Calculated properties

HSE06 hybrid DFT run on CdZnS2 (P-4m2) finished: calculated E_g = 2.52 eV
r2SCAN meta-GGA run on sodium monophosphide (P212121, #19) finished: calculated E_g = 1.19 eV
r2SCAN meta-GGA run on Y3Mg2Cu3 (Cmcm) finished: calculated E_g = 0.00 eV
HSE06 hybrid DFT run on Sr2CdWO6 (P21/c, #14) finished: calculated E_g = 4.69 eV
r2SCAN meta-GGA run on LaRhCd3 (P21/m, #11) finished: calculated E_g = 0.00 eV
HSE06 hybrid DFT run on TlBiP2Se6 (P21/c, #14) finished: calculated E_g = 1.82 eV; vs expt.: band gap = 1.23 eV (powder, 295 K, diffuse reflectance)
r2SCAN meta-GGA run on Li2Au6In (P42/mnm, #136) finished: calculated E_g = 0.00 eV
HSE06 hybrid DFT run on LiOH·H2O (C2/m, #12) finished: calculated E_g = 6.62 eV
HSE06 hybrid DFT run on Cu2CdGeTe3S (Cm, #8) finished: calculated E_g = 0.84 eV
HSE06 hybrid DFT run on AgCuHgSnS4 (I-4, #82) finished: calculated E_g = 0.83 eV
DD-r²SCANH with spin-orbit coupling run on YHS (P-6m2, #187) finished: calculated E_g = 2.91 eV
HSE06 hybrid DFT run on orthorhombic MgSiN2 (Pna21) finished: calculated E_g = 5.56 eV; vs expt.: band gap = 5.6 eV (wurtzite-type superstructure, orthorhombic, powder, X-ray absorption and emission spectroscopy)
r²SCANh run on Sr6ScAl(BO3)6 (R-3, #148) finished: calculated E_g = 6.47 eV
HSE06 hybrid DFT run on Ag2ZnSnTe4 (I-4, #82) finished: calculated E_g = 0.84 eV
HSE06 hybrid DFT run on TlIBr (I4/mmm, #139) finished: calculated E_g = 2.33 eV
r²SCAN+rVV10 run on CuS2 (Pnnm) finished: calculated E_g = 0.00 eV; vs expt.: CuS2 (Pa-3): band gap = 0 eV (a metal, no gap)
an optimally tuned hybrid with spin-orbit coupling run on MgCdGe2As4 (I-4, #82) finished: calculated E_g = 1.06 eV
HSE06 hybrid DFT run on Mg3GeO5 (P63mc, #186) finished: calculated E_g = 3.00 eV
r²SCANh run on BaAg2SnS4 (I222, #23) finished: calculated E_g = 1.42 eV; vs expt.: band gap = 1.77 eV (powder, UV-Vis-NIR diffuse reflectance)
r²SCAN+rVV10 run on PS2 (P21, #4) finished: calculated E_g = 1.67 eV
HSE06 hybrid DFT run on Ba3Ta6Si4O26 (P-62m, #189) finished: calculated E_g = 4.64 eV
HSE06 hybrid DFT run on GeSi3 (P-4m2, #115) finished: calculated E_g = 0.91 eV
HSE06 hybrid DFT run on dizinc titanate (P4322, #95) finished: calculated E_g = 4.17 eV; vs expt.: Zn2TiO4 (cubic inverse spinel, Fd-3m): optical gap = 3.44 eV (direct Tauc plot, phase assigned within multiphase powder, diffuse reflectance Tauc plot)
HSE06 hybrid DFT run on chromium antimonate (I41md, #109) finished: calculated E_g = 2.70 eV